DFT results

monoclinic BaSrZnB2O6 (space group Cm) by DFT-PBEsol -> hole effective mass (harmonic mean over directions) 1.221 m_0, arithmetic mean of the Voigt and Reuss shear moduli 38.91 GPa, Young's modulus (Voigt–Reuss–Hill average) 102.1 GPa, Voigt-Reuss-Hill Poisson ratio ν_VRH 0.312, polycrystalline longitudinal elastic wave velocity v_l 5.252 km/s
tetragonal CaAgCuSi2 (space group I-4m2), under 3 GPa pressure by DFT-HSE06 -> min. optical phonon freq. at Γ (imag. as negative) 113.2 cm-1
orthorhombic BaCaZnTe3 (space group Cmcm), shear strain of +6.75% between the [001] and [100] directions by DFT-PBEsol -> strain energy E_s 9.239 meV atom⁻¹, shear stress 1.370 GPa
NaLiTlSb (space group R3m) by PET-OMat-S (machine-learned potential) -> elastic stiffness constant C44 2.61 GPa, Voigt-Reuss-Hill Poisson ratio ν_VRH 0.308, polycrystalline longitudinal elastic wave velocity v_l 2.130 km/s, isotropic aggregate V_S 1.121 km/s, θ_D^el 121.7 K
cubic ordered Mg0.25Zn0.75O (space group P-43m), under 8 GPa pressure by GLLB-SC -> calculated band gap E_g 3.39 eV [measured: Mg0.25Zn0.75O (alloy, P63mc): band gap = 3.83 eV (film, optical absorption)]
CsF2 (space group I4/mmm), +1.8% shear strain between [110] and [001] by DFT-PBEsol -> min. optical phonon freq. at Γ (imag. as negative) 109.2 cm-1
tetragonal ordered Mg0.5Cd0.5GeP2 (space group I-4), fixed MgCdSi2P4 cell by DFT-r2SCAN -> average distance from each atom to its closest neighbor 2.347 Å, average nearest-neighbor distance at the 4-coordinate Ge site 2.295 Å
CsBiIn2Br6 (space group R3) by DFT-HSE06 (remark: doubtful: two programs disagree under PBEsol) -> calculated minimum direct band gap 3.203 eV
orthorhombic Sn3ZnO4 (space group Amm2) by vdW-DF3-opt2 -> volume per atom 17.8 Å^3/atom
Sr2CaPbTe4 (space group P2/m) by DFT-HSE06 (remark: doubtful) -> effective mass of electrons 0.38 m_0
triclinic LiAgAl2Se3Te (space group P1) by PBE0 -> calculated band gap E_g 3.53 eV
monoclinic Ti2TaMo3 (space group P2/m) by DFT-PBEsol -> ΔE_f -0.09 eV atom⁻¹
tetragonal AgReO4 (space group I-4) by DD-r²SCANH -> calculated band gap E_g 6.16 eV
Sr2LaNi (space group P4mm) by HISS -> calculated band gap E_g 0.00 eV
rhombohedral YCoH6 (space group R-3m) by PET-OMat-S (machine-learned potential) -> bulk modulus 81 GPa
tetragonal Hf2V (space group P4/nmm) by HSEsol -> calculated band gap E_g 0.00 eV
tetragonal MgZr2Rh3 (space group P4/mmm), fixed MgTi2Rh3 cell by OFR2 -> DOS near E_F (about ±0.2 eV) 0.626 states/eV per atom
monoclinic KSbO2 (space group C2/c) by DFT-PBEsol -> volume per atom 18.6 Å^3/atom
tetragonal Ge2C (space group I-4m2) by LAK -> calculated minimum direct band gap 0.248 eV
L21 GdPd2In, +2% (001) biaxial strain, out-of-plane dimension fixed by optB88-vdW+U -> DOS near E_F (about ±0.2 eV) 0.585 states/eV per atom, average Fermi velocity 6.309 10⁵ m/s, DOS spin polarization near E_F 3.90 %, largest local spin magnetic moment μ_spin 6.915 μB, strain energy E_s 9.688 meV atom⁻¹, mean in-plane normal stress in the tension-positive convention 3.940 GPa
δ-NbNi3, [010] axis strained uniaxially by -2% by DFT-r2SCAN -> d_max from Ni to its first coordination shell 2.696 Å, average transverse strain 0.570 %
rhombohedral CrMo3Ru2 (space group R-3m), (11-20) biaxial strain, ε = -2.4% by TM -> calculated band gap E_g 0.00 eV
cubic TiMo2 (space group Fd-3m) by DFT-r2SCAN -> crystallographic density D_x 7.907 g/cm³, average distance from each atom to its closest neighbor 2.761 Å, cell length a 7.385 Å, average distance between Mo and its 6 nearest neighbours 2.611 Å
TaRu2Sb (space group P4/mmm), on the lattice of HfRu2Sb by PBEsol+DMFT -> maximum PM-phase persistent d-shell moment 0.144 μB, maximum equal-time d-shell moment 1.490 μB, mass enhancement m*/m 1.134